optB88-vdW gives NbMo (space group Cmme) a computed band gap of 0.00 eV.
PBE0@PBE gives BN (space group P-6m2) a computed band gap of 6.36 eV. When it is measured, the optical gap is 6.04 eV (deep-UV cryogenic micro-photoluminescence of the exciton).
GW (G0W0@PBE) predicts that macedonite (PbTiO3) has a computed band gap of 3.24 eV.
HSE06@PBE gives zinc-blende CdS (biaxially strained by +3% in the (001) plane) a computed band gap of 1.85 eV. When unstrained CdS (sphalerite, F-43m) is measured, the band gap is 2.42 eV (298 K).
GW (G0W0@PBE) predicts that cubic Li3Sb has a computed band gap of 1.36 eV. In the lab, Li3Sb (Fm-3m) shows a band gap of 1.25 eV (β).
SCAN predicts that rock-salt CdO (uniaxially strained by +2.4% along [111]) has a computed band gap of 0.00 eV. Experiment gives unstrained CdO (Fm-3m) an optical gap of 2.5 eV (direct).
GW (G0W0@PBE) gives antifluorite Li2Se (space group Fm-3m) (+2% biaxial strain in the (111) plane) a computed band gap of 4.45 eV.
PBE+D3 predicts that 3C-SiC (uniaxially strained by +2% along [110]) (remark: doubtful) has a computed band gap of 1.17 eV. Experimentally, unstrained SiC (3C, F-43m) has a band gap of 2.39 eV (298 K).